α-NaFeO2-type SrHfN2 by HSE => calculated energy gap 1.18 eV
tetragonal silver gold fluoride (AgAuF2) (space group No. 122) by r²SCAN => calculated energy gap 0.00 eV
rhombohedral Y2SiCl2 (space group No. 166) by r2SCAN+rVV10 => calculated energy gap 0.11 eV
orthorhombic strontium mercury antimonide (SrHg2Sb) (space group No. 63) by r²SCAN => calculated energy gap 0.00 eV
rhombohedral sodium indium selenide (NaInSe2) (space group No. 166) by DD-r2SCANH with spin-orbit coupling => calculated energy gap 2.22 eV
trigonal cesium mercury bromide (CsHgBr3) (space group No. 152) by r2SCAN+rVV10 => calculated energy gap 1.53 eV [observed: CsHgBr3 (trigonal noncentrosymmetric, P32): band gap 3.0 eV (powder, UV-vis diffuse reflectance)]
tetragonal radium palladium hydride (RaPdH2) (space group No. 127) by r²SCAN => calculated energy gap 0.00 eV
orthorhombic K4S3Cl2 (space group No. 31) by DD-r2SCANH => calculated energy gap 3.93 eV